DFT results

SevenNet-0 (machine-learned potential) gives MnCo3Pt2Ni2 (P-4m2) a volume of 12 Å³/atom.

rVV10 gives TaO2 (Fmm2) a volume of 13 Å³/atom. In the lab, TaO2 (I41/a) shows a volume of 11.31 Å³/atom (diffraction).

r²SCAN predicts that BaCu2Ge (P63/mmc) has a volume of 22 Å³/atom.

PET-MAD-S 1.6 (machine-learned potential) predicts that C13H11Br2N2Sb (Cm) has a volume of 13 Å³/atom. When it is measured, the volume is 12.23 Å³/atom (120 K, diffraction).